Computed values

Na3ScP2O8 (C2/m) by r2SCAN => minimum optical phonon frequency ω$_{min}$ at the Γ point (imaginary modes negative) 63.30 cm-1, average electronic part of the relative permittivity 2.709, directionally averaged long-wavelength refractive index 1.646
kesterite CZTSe (I-4), +1% (100) biaxial strain by vdW-DF3-opt1 (remark: without LO-TO splitting) => top zone-centre optical mode 217 cm-1; vs expt.: unstrained Cu2ZnSnSe4 (I-4): highest zone-centre phonon 236 cm⁻¹ (powder, Raman)
Al1 Ru3 Ti2 (P4/mmm), +3.6% (001) biaxial strain by SevenNet-l3i5 (machine-learned potential) => strain energy 42.62 meV per atom, average in-plane stress (tensile positive) 12.53 GPa
ordered Mg$_{0.2}$Zn$_{0.8}$Se (I-4) by PBEsol (remark: without LO-TO splitting) => top zone-centre optical mode 285 cm-1